Calculated properties

[revPBE] monoclinic ordered Cs0.5Rb0.5H2PO4 (Pm) (remark: doubtful: it includes the strain energy of another functional's geometry): formation energy per atom = -1.73 eV/atom
[MACE-MPA-0 (machine-learned potential)] monoclinic Cu2Ni3Sn2 (C2/m): formation energy per atom = 0.08 eV/atom
[PBE] orthorhombic ScMnNi2P2 (Pmc2_1) (remark: doubtful: it includes the strain energy of another functional's geometry): formation energy per atom = -0.85 eV/atom
[PBEsol] LaYO3 (R32): formation energy per atom = -3.49 eV/atom
[PBE+D3(BJ)] monoclinic ordered Na0.5Li0.5NbBr6 (Pc), sheet, 1 layer: formation energy per atom = -1.21 eV/atom
[r2SCAN] ullmannite-type PdSbTe (remark: doubtful: it includes the strain energy of another functional's geometry): formation energy per atom = -0.38 eV/atom
[PBE] monoclinic Hf2TiVO8 (Cm) (remark: doubtful: it includes the strain energy of another functional's geometry): formation energy per atom = -2.97 eV/atom
[PBEsol] trigonal LiMg2Ag3 (P-3m1) (remark: doubtful: it includes the strain energy of another functional's geometry): formation energy per atom = -0.23 eV/atom
[r2SCAN+rVV10] naquite (iron monosilicide): formation energy per atom = -0.30 eV/atom; vs experiment: formation enthalpy = -76.9 kJ/mol, or -0.399 eV/atom (298 K)
[PBE+D4] monoclinic sodium hydroxide (P2_1/m) (remark: doubtful: it includes the strain energy of another functional's geometry): formation energy per atom = -1.37 eV/atom; vs experiment: NaOH (Cmcm): formation enthalpy = -425.61 kJ/mol (298.15 K)
[r2SCAN+D3(BJ)] orthorhombic Sn3ZnO4 (Pmm2): formation energy per atom = -1.33 eV/atom
[PET-OMat-S+D3(BJ) (machine-learned potential)] monoclinic Al2GaAs3 (Cc): formation energy per atom = -0.37 eV/atom
[LDA] rhombohedral GeIn2Te4 (R3m): formation energy per atom = -0.23 eV/atom
[LDA] orthorhombic ordered In0.5Ga0.5S0.5Te0.5 (Pmn2_1) (remark: doubtful: it includes the strain energy of another functional's geometry): formation energy per atom = -0.42 eV/atom
[r2SCAN+rVV10] rhombohedral SnSb2S2Te2 (R3m) (remark: doubtful: it includes the strain energy of another functional's geometry): formation energy per atom = -0.24 eV/atom
[PET-OMAD-S+D3(BJ) (machine-learned potential)] trigonal InGaAlN3 (P3m1): formation energy per atom = -0.68 eV/atom
[PBE] orthorhombic platinum silicide (Pnma) (remark: doubtful: it includes the strain energy of another functional's geometry): formation energy per atom = -0.61 eV/atom; vs experiment: formation enthalpy = -120 kJ/mol (298.15 K)
[PET-MAD-S 1.6+D3(BJ) (machine-learned potential)] YScN2 (P4/nmm): formation energy per atom = -2.13 eV/atom
[SevenNet-l3i5 (machine-learned potential)] Ta3WS8, sheet: formation energy per atom = -1.00 eV/atom
[PET-MAD-S 1.6 (machine-learned potential)] orthorhombic ordered LaMg1.5Cd2.5 (Amm2): formation energy per atom = -0.22 eV/atom
[PBE] orthorhombic LaY2NbO7 (Cmcm): formation energy per atom = -3.38 eV/atom
[PET-OMAD-S (machine-learned potential)] trigonal ordered Ta0.5Nb0.5N (P321): formation energy per atom = -1.31 eV/atom
[PBEsol] HgZn3Se4 (Cm): formation energy per atom = -0.53 eV/atom
[SevenNet-0+D3(BJ) (machine-learned potential)] monoclinic ordered H2Mg0.5Cd0.5O2 (C2/m): formation energy per atom = -1.47 eV/atom
[MACE-MPA-0 (machine-learned potential)] monoclinic Nb3Co3Ni5 (Cm): formation energy per atom = -0.19 eV/atom
[LDA] tetragonal nickel(II) selenide (NiSe) (P4/nmm): formation energy per atom = -0.20 eV/atom; vs experiment: NiSe (phase not stated): formation enthalpy = -14.7 kcal/mol (precipitated)
[LDA] monoclinic NbSnSe4 (P2/m) (remark: doubtful: it includes the strain energy of another functional's geometry): formation energy per atom = -0.54 eV/atom
[PBE+SOC] orthorhombic ordered Sr1.5Ca2.5InBi (Fmm2) (remark: doubtful: it includes the strain energy of another functional's geometry): formation energy per atom = -0.56 eV/atom
[PBE] Ta3SiGe4 (P-43m): formation energy per atom = 0.87 eV/atom
[PET-OMat-S (machine-learned potential)] trigonal ordered CoTa0.5Nb2.5S6 (P321): formation energy per atom = -1.01 eV/atom
[PBE+D3(BJ)] monoclinic ordered BiNbTe1.5Se2.5 (Pm): formation energy per atom = -0.37 eV/atom
[MACE-MPA-0 (machine-learned potential)] hexagonal Ti3Co3Ge2Si (P-6): formation energy per atom = -0.66 eV/atom